{"formula": "Heusler Mn2VGa", "sg": "Fm-3m", "xc": "vdW-DF-cx", "mean atomic volume [Å³ per atom]": 11.9, "experimental value": "volume 14.15 Å³/atom (diffraction)"}
{"formula": "orthorhombic GaNdO₃", "xc": "revPBE", "mean atomic volume [Å³ per atom]": 12.2, "experimental value": "volume 11.44 Å³/atom (diffraction)"}
{"formula": "K2AgVS4", "sg": "Fddd", "xc": "MS2", "mean atomic volume [Å³ per atom]": 26.3, "experimental value": "volume 26.18 Å³/atom (diffraction)"}
{"formula": "NaCl-type LuN", "xc": "DFT-HSE06", "mean atomic volume [Å³ per atom]": 13.6, "experimental value": "volume 13.53 Å³/atom (diffraction)"}
{"formula": "OTeTh", "sg": "P4/nmm", "xc": "SCAN", "mean atomic volume [Å³ per atom]": 21.7, "experimental value": "volume 21.27 Å³/atom (100 K, diffraction)"}
{"formula": "Nb₂S₁₁Tl₄", "sg": "P1̄", "xc": "r²SCAN-L", "mean atomic volume [Å³ per atom]": 26.9, "experimental value": "volume 25.44 Å³/atom (diffraction)"}
{"formula": "K3B6O10Cl", "sg": "R3m", "xc": "vdW-DF-cx", "mean atomic volume [Å³ per atom]": 13.0, "experimental value": "volume 12.91 Å³/atom (293 K, diffraction)"}
{"formula": "orthorhombic Cu₂S₄SiZn", "xc": "RPBE", "mean atomic volume [Å³ per atom]": 19.1, "experimental value": "volume 18.26 Å³/atom (296 K, diffraction)"}
{"formula": "sillenite Bi₁₂O₂₀Ti", "xc": "vdW-DF-cx", "mean atomic volume [Å³ per atom]": 15.8, "experimental value": "volume 16.09 Å³/atom (293 K, diffraction)"}
{"formula": "AlI3", "sg": "P21/c", "xc": "rev-vdW-DF2", "mean atomic volume [Å³ per atom]": 40.7, "experimental value": "volume 41.17 Å³/atom (diffraction)"}
{"formula": "cubic O₃SrTi", "sg": "Pm3̄m", "xc": "optB88-vdW", "mean atomic volume [Å³ per atom]": 12.1, "experimental value": "volume 11.91 Å³/atom (diffraction)"}
{"formula": "AlB2-type B₂Sc", "sg": "P6/mmm", "xc": "revPBE", "mean atomic volume [Å³ per atom]": 10.2, "experimental value": "volume 10.08 Å³/atom (diffraction)"}
{"formula": "CuFeSe₂", "sg": "P4̄2m", "xc": "vdW-DF3-opt2", "mean atomic volume [Å³ per atom]": 20.2, "experimental value": "CuFeSe2 (P-42c): volume 21.12 Å³/atom (diffraction)"}
{"formula": "benitoite-type BaO₉Si₃Ti", "xc": "DFT (LDA)", "mean atomic volume [Å³ per atom]": 13.0, "experimental value": "volume 13.31 Å³/atom (diffraction)"}
{"formula": "BLi₂Pd₃", "sg": "P4₃32", "xc": "AM05", "mean atomic volume [Å³ per atom]": 12.7, "experimental value": "volume 12.83 Å³/atom (diffraction)"}
{"formula": "Bi₂CdS₄", "sg": "C2/m", "xc": "r²SCAN+D4", "mean atomic volume [Å³ per atom]": 24.5}
{"formula": "SrB6", "sg": "Pm-3m", "xc": "optB88-vdW", "mean atomic volume [Å³ per atom]": 10.5}
{"formula": "crednerite CuMnO₂", "xc": "SCAN", "mean atomic volume [Å³ per atom]": 11.4, "experimental value": "volume 11.38 Å³/atom (diffraction)"}
{"formula": "pyrite-type PtSb₂", "xc": "DFT-PBEsol", "mean atomic volume [Å³ per atom]": 22.5, "experimental value": "volume 22.28 Å³/atom (diffraction)"}
{"formula": "GaY", "sg": "Cmcm", "xc": "DFT-HSE06", "mean atomic volume [Å³ per atom]": 24.1, "experimental value": "volume 23.79 Å³/atom (diffraction)"}
{"formula": "MoPt", "sg": "Pmma", "xc": "BEEF-vdW", "mean atomic volume [Å³ per atom]": 15.5}
{"formula": "CdGeP₂ chalcopyrite", "xc": "optB86b-vdW", "mean atomic volume [Å³ per atom]": 22.6, "experimental value": "volume 22.15 Å³/atom (diffraction)"}
{"formula": "anglesite (O₄PbS)", "sg": "Pnma", "xc": "SCAN", "mean atomic volume [Å³ per atom]": 13.1}
{"formula": "O3-LiO₂V", "xc": "optB88-vdW", "mean atomic volume [Å³ per atom]": 8.7}
{"formula": "TbN", "sg": "Fm-3m", "xc": "rVV10", "mean atomic volume [Å³ per atom]": 15.4, "experimental value": "volume 15.01 Å³/atom (diffraction)"}
{"formula": "F₄Sn", "sg": "I4/mmm", "xc": "RPBE", "remark": "it relaxed far from the starting structure", "mean atomic volume [Å³ per atom]": 19.3, "experimental value": "volume 13.01 Å³/atom (diffraction)"}
{"formula": "GaKSe₄Sn", "sg": "I222", "xc": "LAK", "mean atomic volume [Å³ per atom]": 32.4}
{"formula": "CsCl-type LuPd", "xc": "r²SCAN+rVV10", "mean atomic volume [Å³ per atom]": 19.6, "experimental value": "volume 19.91 Å³/atom (diffraction)"}
{"formula": "pyrochlore O₇Ti₂Yb₂", "xc": "vdW-DF-cx", "mean atomic volume [Å³ per atom]": 11.4, "experimental value": "volume 11.48 Å³/atom (293 K, diffraction)"}
{"formula": "Gd-211 (BaCuGd₂O₅)", "xc": "r²SCAN+rVV10", "mean atomic volume [Å³ per atom]": 13.9, "experimental value": "volume 14.16 Å³/atom (diffraction)"}
{"formula": "Na5Al3F14", "sg": "P4/mnc", "xc": "AM05", "mean atomic volume [Å³ per atom]": 12.1, "experimental value": "volume 11.63 Å³/atom (diffraction)"}
{"formula": "cubic Br₆Cs₂Sn", "xc": "vdW-DF-cx", "mean atomic volume [Å³ per atom]": 34.9}